Computed values

[DFT-r2SCAN] PdMn5 (No. 38): mean atomic volume = 11.2 Å³/atom
[PET-OMat-S (machine-learned potential)] potassium hexafluorozirconate (No. 189): mean atomic volume = 14.5 Å³/atom [experiment: K2ZrF6 (Cmcm): volume = 14.46 Å³/atom (diffraction)]
[DFT-r2SCAN] CuRh (No. 141): mean atomic volume = 12.8 Å³/atom
[DFT-r2SCAN] Bi2MgO4 (No. 12), under an applied pressure of 1.5 GPa: mean atomic volume = 14.1 Å³/atom
[DFT-r2SCAN] PbCd2SnTe4 (Pmmm): mean atomic volume = 30.7 Å³/atom
[DFT-PBEsol] In2Au5Cu (No. 25), (010) biaxial strain, ε = +1%: mean atomic volume = 17.4 Å³/atom
[DFT-r2SCAN] SnPb4STe2Se2 (No. 12): mean atomic volume = 30.7 Å³/atom
[DFT-r2SCAN] AlB5N3P3 (No. 8): mean atomic volume = 9.4 Å³/atom
[DFT-PBEsol] Fe2TaB4 (No. 71): mean atomic volume = 8.4 Å³/atom
[rigid-ion Morse (force field)] scandium oxide (No. 148): mean atomic volume = 12.4 Å³/atom [experiment: Sc2O3 (Ia-3): volume = 11.96 Å³/atom (diffraction)]
[DFT-PBEsol] Ge3Si2C (No. 8): mean atomic volume = 17.6 Å³/atom
[r2SCAN-L] GaMo4GeC2 (No. 187): mean atomic volume = 13.4 Å³/atom
[rigid-ion Morse (force field)] TiGeSi2O8 (No. 6): mean atomic volume = 9.1 Å³/atom
[GFN1-xTB (tight binding)] ordered W0.25Mo0.75Se2 (No. 187), (0001) biaxial strain, ε = -2% (remark: doubtful: it relaxed to a cell whose proportions differ from the given one's by over 8%): mean atomic volume = 19.1 Å³/atom
[DFT-r2SCAN] NiAgS2 (No. 194), (0001) biaxial strain, ε = +1.5%: mean atomic volume = 17.9 Å³/atom
[PBEsol+D3(BJ)] TlGeS3 (No. 162): mean atomic volume = 21.9 Å³/atom
[DFT-PBEsol] In5Au3Ag3Sn (No. 156): mean atomic volume = 22.1 Å³/atom
[rVV10] La (Im-3m), at 2 GPa: mean atomic volume = 35.9 Å³/atom [experiment: La (Fm-3m) at ambient pressure: volume = 37.03 Å³/atom (diffraction)]
[SevenNet-l3i5 (machine-learned potential)] LiAgGeN2 (P-4m2): mean atomic volume = 12.8 Å³/atom
[r2SCAN+D3(BJ)] C4H20B4Cl2N2O6 (No. 2), ε_[010] = +2.4%, uniaxial: mean atomic volume = 9.3 Å³/atom
[DFT-HSE06] ordered Mn8Sn0.5Ge0.5 (No. 12), ε_[010] = +2.4%, uniaxial: mean atomic volume = 11.0 Å³/atom
[PET-OMat-S (machine-learned potential)] MoW3Nb (No. 42), under an applied pressure of 6 GPa: mean atomic volume = 16.1 Å³/atom
[DFT-r2SCAN] Fe4Pt6CoNi (P4/mmm): mean atomic volume = 13.7 Å³/atom
[DFT-PBEsol] Sr3BaO3 (No. 44), (001) biaxial strain, ε = -1%: mean atomic volume = 26.8 Å³/atom